PET-OMat-S (machine-learned potential) gives MoFeCuIn (P4mm) an enthalpy of formation of 0.38 eV per atom. DFT-PBEsol predicts that zinc-blende GaN (F-43m) has an enthalpy of formation of -0.52 eV per atom. As measured, GaN (P63mc) has a formation enthalpy of -130 kJ/mol (a quantity whose measured values have been debated). PET-OMAD-S (machine-learned potential) predicts that In3PAs2 (P3m1, #156) has an enthalpy of formation of -0.19 eV per atom. DFT-PBEsol predicts that SrAsNO2 (P4/mmm, #123) has an enthalpy of formation of -1.24 eV per atom.